FeSi-type cobalt monogermanide by GGA-PBEsol (remark: doubtful: it includes the strain energy of another functional's geometry) -> E_f -0.29 eV/atom
Ge2SiP3 (space group Cm), sheet, 2 layers by HSE06@PBE -> E_vac − E_CBM 3.84 eV
NbWS4 (space group Cm) by DFT-LDA -> D(E) averaged from about 0.2 eV below to about 0.2 eV above EF 0.459 states/eV per atom
(010)-oriented Sn2Ni3Ag2 surface (space group Cm), film 6.0 angstroms in thickness by r²SCAN -> average distance from each atom to its closest neighbor 2.508 Å, slab thickness d between the centres of the outermost atoms 4.243 Å, shortest interatomic distance d_min 2.405 Å
Ga2Al2N2AsP (space group P2) by DFT-LDA -> E_f -0.57 eV/atom
GeBiSbTe4 (space group P2_1/m), two-dimensional crystal, N = 2 layers by rev-vdW-DF2 -> cleavage energy 0.31 J/m²
WSTe, Sb(Te) center in a sheet, 25% Sb-doped by GGA-PBE -> vertical height h between the lowest and highest atoms 3.439 Å, average bond length at the dopant site (3 nearest neighbors) 2.799 Å, relative change in area per atom 1.319 %
Sb2OS2 (antimony oxysulfide), two-dimensional crystal by SCAN (remark: doubtful: it includes the strain energy of another functional's geometry) -> E_f -0.62 eV/atom
In3GaAl2As6 (space group P3m1), neutral Ga-on-As antisite (site 2 of 6), 36-atom cell by GGA-PBEsol -> calculated highest occupied to lowest unoccupied eigenvalue gap 0.000 eV
NaCl-type gallium(III) nitride by GGA-PBEsol -> volume 9.6 Å3/atom; vs experiment: GaN (P63mc): volume = 11.52 Å³/atom (diffraction)
CsGeBrCl2 (space group Cm) by r²SCAN -> volume 33.6 Å3/atom
GaAl6BAs8 (space group P3m1) by GFN1-xTB (tight binding) -> compression modulus 73 GPa
rucklidgeite (Bi2PbTe4), two-dimensional crystal, 1L by rev-vdW-DF2 -> ionization potential (IP) 5.58 eV
KIn2Ga (space group F-43m) by MACE-MPA-0 (machine-learned potential) -> volume 27.6 Å3/atom
(11-20)-oriented SnPbSTe surface (space group R3m), film 8.8 angstroms in thickness by GGA-PBE -> surface energy per unit area 0.17 J/m²
HfSSe (space group P3m1), neutral V(Hf) center, 27-atom host supercell by PBE+D3(BJ) -> mean radial displacement of the defect's first coordination shell (positive outward) 0.191 Å, largest host-atom relaxation distance 1.019 Å
(11-20)-oriented Zn2CdO3 surface (space group P3m1), film 10.1 angstroms in thickness by PBEsol+D3 -> E_vac − E_CBM 4.86 eV
Na6ZnSn2 (space group C2/m), (010) surface, 5.5 Å film by r²SCAN -> E_vac − E_CBM 2.22 eV
(100)-oriented Si5C3Ge2 surface (space group C2), film 11.4 angstroms in thickness by RPBE (remark: doubtful: it includes the strain energy of another functional's geometry) -> surface energy per unit area 1.36 J/m²
θ-Al2O3 (space group C2/m), neutral Al vacancy (4-fold site), 30-atom cell, O-rich by r²SCAN -> defect formation enthalpy ΔHf 4.35 eV
SnHfGeSi3N8 (space group Pm) by GGA-PBE -> mass per unit volume 5.215 g/cm^3, average distance from each atom to its closest neighbor 1.809 Å, a-axis lattice constant 8.007 Å, lattice constant b 3.117 Å, c 8.062 Å, angle β between the conventional lattice vectors a and c 116.4 deg
BiTeI (bismuth telluride iodide) (space group P3m1), two-dimensional crystal, 1L by DFT-LDA -> E_f -0.45 eV/atom
NaAlGe (space group P4/nmm), (100) surface, 6.3 Å film by SCAN -> electron work function 3.72 eV
(110)-oriented bct indium surface, film 19.5 angstroms in thickness by r²SCAN -> surface energy per unit area 0.40 J/m²; vs experiment: In (I4/mmm): mean surface energy = 0.6 J/m²